Compound  Space group  Case  Functional  Computed energy gap [eV]  measured
ordered Ga0.2Al0.8As0.4Sb0.6(100) surface  I-4m2  film 8.4 angstroms in thickness  HISS  1.53  -
Mg3S2Se(010) surface  Cc  film 6.1 angstroms in thickness  HSE06  3.75  -
Zr3NbC2N2(11-20) surface  P-6m2  film 6.3 angstroms in thickness  HSE06  0.00  -
AuSb  Fm-3m  (110) surface, 10.0 Å film  HSE12s  0.00  -
scheelite-type CaMoO4(101) surface  I41/a  film 14.2 angstroms in thickness  HISS  5.95  bulk CaMoO4 (I41/a): band gap 4.76 eV (single crystal, optical absorption edge)
Ti2VO6(100) surface  Pnnm  film 4.7 angstroms in thickness  HSE06  2.18  -
CaY2O2  I4/mmm  (101) surface, 11.3 Å film  LDA  0.00  -
Ga5NP4  I-4  -  r2SCAN  1.84  -
LaRhBN(001) surface  P4/nmm  film 14.9 angstroms in thickness  r2SCAN  0.00  -
Sc3RhIn3Sn2(10-10) surface  P-62m  film 19.0 angstroms in thickness  HISS  0.00  -
ZrPbO4  I41md  -  HSE06  2.43  -
Fe3Pt2Ni2  P-1  -  HSE03  0.00  -